Simulation summary

Compound & Space group & Functional & Remark & Result & measured \\
\hline
Bi3 Hf1 Nb1 O9 & P21, No. 4 & r²SCAN & - & calculated least direct gap slope with log volume -1.84 eV; hydrostatic bulk modulus 70.0 GPa & - \\
Cs3 K1 Sn2 Zn2 & Pm, No. 6 & r²SCAN & - & calculated least direct gap slope with log volume 0.77 eV; hydrostatic bulk modulus 13.2 GPa & - \\
Cr1 Ni5 O24 P6 & R3, No. 146 & r²SCAN+U & - & calculated least direct gap slope with log volume -0.31 eV; log moment slope with log volume 0.67; hydrostatic bulk modulus 111 GPa & - \\
SrPdCr2O8 & P-3 & r²SCAN & - & calculated least direct gap slope with log volume 4.77 eV; log moment slope with log volume 0.10; hydrostatic bulk modulus 10.6 GPa & - \\
Ca3MnO4 & Pmmm & r²SCAN+U & - & calculated least direct gap slope with log volume 3.56 eV; log moment slope with log volume 0.09; hydrostatic bulk modulus 126 GPa & - \\
Ge1 Li1 Nb1 O5 & Pnma, No. 62 & r²SCAN & - & calculated least direct gap slope with log volume -0.38 eV; hydrostatic bulk modulus 101 GPa & - \\
MgWO4 & P2/c & r²SCAN & - & calculated least direct gap slope with log volume -0.97 eV; hydrostatic bulk modulus 125 GPa & bulk modulus = 144 GPa (single crystal, high-pressure single-crystal diffraction of Macavei and Schulz) \\
Ba3SmRu2O9 & P63/mmc & r²SCAN & 4f levels left out; 4f moments left out & calculated least direct gap slope with log volume 2.46 eV; log moment slope with log volume 0.15; hydrostatic bulk modulus 127 GPa & - \\
Co3 Se4 V1 & R3m, No. 160 & r²SCAN & - & calculated least direct gap slope with log volume 0.20 eV; log moment slope with log volume 0.36; hydrostatic bulk modulus 37.7 GPa & - \\
Cl8 Ge1 Mn3 & R-3m, No. 166 & r²SCAN+U+rVV10 & - & calculated least direct gap slope with log volume 2.08 eV; log moment slope with log volume 0.01; hydrostatic bulk modulus 20.5 GPa & - \\
Pt2 S6 Sn1 & C2/m, No. 12 & r²SCAN+rVV10 & - & calculated least direct gap slope with log volume 2.53 eV; hydrostatic bulk modulus 31.9 GPa & - \\
Ba1 Ge3 S9 Sr2 & P-1, No. 2 & r²SCAN+rVV10 & - & calculated least direct gap slope with log volume -1.47 eV; hydrostatic bulk modulus 26.6 GPa & - \\
As1 Sb1 Te3 & Pnma, No. 62 & r²SCAN+rVV10 & - & calculated least direct gap slope with log volume 2.03 eV; hydrostatic bulk modulus 23.4 GPa & - \\
Ba6 Bi1 P1 Sb2 & P21/c, No. 14 & r²SCAN+rVV10 & - & calculated least direct gap slope with log volume -0.04 eV; hydrostatic bulk modulus 23.9 GPa & - \\
MgSeO3·6H2O & R3, No. 146 & r²SCAN+rVV10 & - & calculated least direct gap slope with log volume -0.63 eV; hydrostatic bulk modulus 29.7 GPa & - \\
CH4N3Rb & Pnma, No. 62 & r²SCAN+rVV10 & - & calculated least direct gap slope with log volume -5.69 eV; hydrostatic bulk modulus 28.3 GPa & - \\
GdScO3 & R-3 & r²SCAN & - & calculated least direct gap slope with log volume -2.40 eV; log moment slope with log volume 0.02; hydrostatic bulk modulus 156 GPa & - \\
Cd1 Cs1 Se3 Y1 & Cmcm, No. 63 & r²SCAN+rVV10 & - & calculated least direct gap slope with log volume -1.04 eV; hydrostatic bulk modulus 25.7 GPa & - \\
Ni1 O8 Ta2 Zn2 & C2/c, No. 15 & r²SCAN+U & - & calculated least direct gap slope with log volume -1.98 eV; log moment slope with log volume -0.03; hydrostatic bulk modulus 153 GPa & - \\
Sn(PO4)F & Pnma & r²SCAN & - & calculated least direct gap slope with log volume -3.99 eV; hydrostatic bulk modulus 49.8 GPa & - \\
Mg1 O10 V4 & P-1, No. 2 & r²SCAN+U & - & calculated least direct gap slope with log volume 1.77 eV; log moment slope with log volume 0.12; hydrostatic bulk modulus 55.5 GPa & - \\
N2 Ni1 O6 & Pa-3, No. 205 & r²SCAN+U & - & calculated least direct gap slope with log volume 1.10 eV; log moment slope with log volume -0.04; hydrostatic bulk modulus 55.0 GPa & - \\
Ca1 Cl6 Rb1 Sc1 & P-31c, No. 163 & r²SCAN+rVV10 & - & calculated least direct gap slope with log volume -0.62 eV; hydrostatic bulk modulus 13.1 GPa & - \\
In2 O5 V1 & Pna21, No. 33 & r²SCAN+U & - & calculated least direct gap slope with log volume 0.61 eV; log moment slope with log volume 0.30; hydrostatic bulk modulus 182 GPa & - \\